Computed values

ordered In0.5Ga0.5Se [No. 187] by LDA => calculated minimum direct energy gap 0.255 eV
delafossite LaCuO2 [No. 166], +1.5% (0001) biaxial strain by HSE06+D3(BJ) (remark: doubtful: the step to a band edge, which was taken from another method's bands, may not hold here) => calculated minimum direct energy gap 4.048 eV
TaVMo2O11 [R3m], on the lattice of TaNbMo2O11 by HSE06 => calculated minimum direct energy gap 2.420 eV
zinc-blende InAs [F-43m], +1% uniaxial strain along [111] by HSEsol => calculated minimum direct energy gap 0.304 eV [measured: unstrained InAs (zincblende, F-43m): band gap = 0.35 eV (300 K)]
rock-salt magnesium oxide, -0.8% (111) biaxial strain by GW (G0W0 from PBE) => calculated minimum direct energy gap 7.027 eV [measured: unstrained MgO (rock-salt, Fm-3m): band gap = 8.0 eV (approximate value)]
ordered Ga0.5Al0.5N [No. 156], -0.5% (0001) biaxial strain by GW (G0W0 from PBE) => calculated minimum direct energy gap 4.156 eV
LaLuY2O6 [No. 6] by HSE06@PBE => calculated minimum direct energy gap 5.843 eV
AlBiO4 [No. 186] by HSE03 => calculated minimum direct energy gap 1.995 eV
zinc-blende ZnS [F-43m] by HSE06+SOC => calculated minimum direct energy gap 3.207 eV [measured: band gap = 3.6 eV (β, 0 K)]
akimotoite (magnesium metasilicate) [No. 148], uniaxial strain ∥ [0001]: -1% by PBE => calculated minimum direct energy gap 6.277 eV [measured: unstrained MgSiO3 (enstatite, Pbca): band gap = 8.8 eV (300 K, normal-incidence specular reflectance)]
ordered Ga0.25Al0.75N [No. 156], biaxially strained by +3% in the (0001) plane, cell otherwise fixed by GW (G0W0 from PBE) => calculated minimum direct energy gap 4.334 eV [measured: Ga0.25Al0.75N (alloy, wurtzite, P63mc): band gap = 5.25 eV (film, 300 K, deep-UV photoluminescence)]
ordered Sn0.0625Si0.4375Ge0.5 [No. 115], applied [001]–[100] shear of +4.5% by PW91 (remark: doubtful: the gap is so narrow that the bands may be crossed or inverted) => calculated minimum direct energy gap 0.271 eV
yttrium tantalate (YTaO4) [No. 115], under an applied pressure of 3 GPa by WC => calculated minimum direct energy gap 2.770 eV [measured: YTaO4 (C2/c) at ambient pressure: band gap = 5.0 eV (transmittance)]
In2Ga3PAs4 [No. 160], under an applied pressure of 2 GPa by PBEsol (remark: doubtful: the gap is so narrow that the bands may be crossed or inverted) => calculated minimum direct energy gap 0.092 eV
zinc-blende aluminum arsenide [No. 216], -0.8% (110) biaxial strain by PBE => calculated minimum direct energy gap 1.794 eV [measured: unstrained AlAs (F-43m): smallest direct gap = 3.13 eV (Γ point)]
lithium tetrachlorogallate (LiGaCl4) [No. 12], uniaxial strain ∥ [010]: +3% by HSE06@PBE => calculated minimum direct energy gap 4.420 eV
ordered Ba0.75Sr0.25Te [No. 221] by HSE06@PBE => calculated minimum direct energy gap 2.182 eV
cubic calcium zirconate by GW (G0W0 from PBE) => calculated minimum direct energy gap 5.317 eV
KNa2AgO2 [No. 107] by PBEsol => calculated minimum direct energy gap 2.274 eV
Cs2SnBrI5 [No. 107] by HSE06 => calculated minimum direct energy gap 0.863 eV [measured: Cs2SnBrI5 (alloy, Fm-3m): optical gap = 1.38 eV (film, UV-vis-NIR absorption edge)]
ScAlN2 [R-3m], +3% uniaxial strain along [11-20] by HSE06 => calculated minimum direct energy gap 3.853 eV
YIn4N5 [No. 87], +1.5% (001) biaxial strain by RPBE => calculated minimum direct energy gap 0.625 eV
Cu3TeS3Cl [No. 160], -1.6% (10-10) biaxial strain by PBE+D3(BJ) => calculated minimum direct energy gap 0.792 eV
AlBAs2 [P-4m2] by HSE06 => calculated minimum direct energy gap 1.444 eV